Calculated properties

Compound & Symmetry & System & Method & Remark & Result & measured \\
\hline
Sr5V6O18 & Pmmm & - & r²SCAN & - & density 5.19 g/cm³; energy above competing phases 69 meV/atom; cohesive energy 5.98 eV/atom; states at Fermi level 0.21 per eV per atom & - \\
YAu$_{3}$O$_{3}$ & R$\bar{3}$c, #167 & - & r²SCAN & - & formation energy -1.3 eV/atom & - \\
Li$_{6}$BeI$_{8}$ & Fm$\bar{3}$m, #225 & - & HSE06 & - & computed band gap 3.7 eV & - \\
BiMnO$_{4}$ & I4$_{1}$/amd, #141 & - & r²SCAN & - & shear modulus 37 GPa; Young's modulus 101 GPa & - \\
Sc$_{4}$ZrN$_{2}$ & Imm2, #44 & - & r²SCAN & - & volume 17 Å³/atom & - \\
Li$_{3}$NbO$_{3}$ & P6$_{3}$/mmc, #194 & - & r²SCAN & - & formation energy -2.1 eV/atom & - \\
CrZn$_{3}$P$_{4}$ & C2/m, #12 & - & r2SCAN+rVV10 & - & volume 16 Å³/atom & - \\
Ru$_{2}$P$_{2}$S & P2$_{1}$, #4 & - & r2SCAN+rVV10 & the magnetic order is undecided & magnetic moment 0.0 μB/atom & - \\
Zr2Mn3Ga & P63/mmc & double counting: fixed, bands: r2scan, kelvin: 600 & r2SCAN+DMFT at 600 K with a fixed double counting & - & magnetic ions' share of the states at the poorer edge of the gap by DMFT, taken as 0 if there is no gap or a wide band sets it 0.00 % & - \\
Rb$_{6}$Ti$_{7}$Te$_{14}$ & R3, #146 & - & r²SCAN & - & density 4.97 g/cm³; energy above competing phases 42 meV/atom; cohesive energy 3.56 eV/atom & - \\
BaAg & R$\bar{3}$m, #166 & spin-restricted & r²SCAN & - & volume 42 Å³/atom & BaAg (Pnma): volume 35.86 Å³/atom (diffraction) \\
VNiB & P$\bar{6}$2m, #189 & - & r²SCAN & - & density 7.06 g/cm³; energy above competing phases 98 meV/atom; cohesive energy 5.69 eV/atom; states at Fermi level 0.45 per eV per atom & - \\
YScTi2Fe6Al2 & Pm & double counting: fixed, bands: pbesol, kelvin: 600 & PBEsol+DMFT at 600 K with a fixed double counting, paramagnetic & - & paramagnet's gap by DMFT 0.0 eV; mass enhancement by DMFT 2.17; electronic heat capacity coefficient γ by DMFT, per formula unit 105.9 mJ/(mol K²); paramagnet's largest lasting local moment along one axis by DMFT 1.03 μB; largest instantaneous local moment along one axis by DMFT 2.08 μB & - \\
NaMoO$_{2}$ & C2/m, #12 & - & HSE06 & - & computed band gap 1.8 eV & - \\
Tl$_{3}$CdNi$_{4}$O$_{14}$ & R$\bar{3}$m, #166 & - & r²SCAN & - & energy above competing phases 36 meV/atom; states at Fermi level 0.35 per eV per atom & - \\
BaCdPF & P6$_{3}$mc, #186 & - & AFQMC on cohesion (with the RPA's size correction) & - & cohesive energy by AFQMC 3.72 eV per atom; share of the cohesive energy that comes from correlation 35 % & - \\
VPdGe & I$\bar{4}$m2, #119 & - & r²SCAN & - & shear modulus 32 GPa; Young's modulus 90 GPa & - \\
NiB$_{8}$ & C2/m, #12 & - & r²SCAN & - & density 3.62 g/cm³; energy above competing phases 92 meV/atom; cohesive energy 5.98 eV/atom; states at Fermi level 0.14 per eV per atom & - \\
NbV$_{3}$S$_{8}$ & Cm, #8 & - & r²SCAN & - & shear modulus 23 GPa; Young's modulus 54 GPa & - \\
Cu$_{3}$ScO$_{6}$ & Cmmm, #65 & - & r2SCAN+U & - & volume 10 Å³/atom & - \\
SrSe2 & I4/mcm & - & r²SCAN & - & density 4.88 g/cm³; cohesive energy 3.85 eV/atom & - \\
AlSi$_{2}$C$_{2}$N & Cmc2$_{1}$, #36 & - & r2SCAN+rVV10 & - & formation energy -0.7 eV/atom & - \\
Sr$_{5}$Sn$_{2}$Ge & P4/mbm, #127 & - & r²SCAN & - & formation energy -0.7 eV/atom & - \\
Li2O & P-3 & - & r²SCAN & - & magnetic moment 0.0 μB/atom & - \\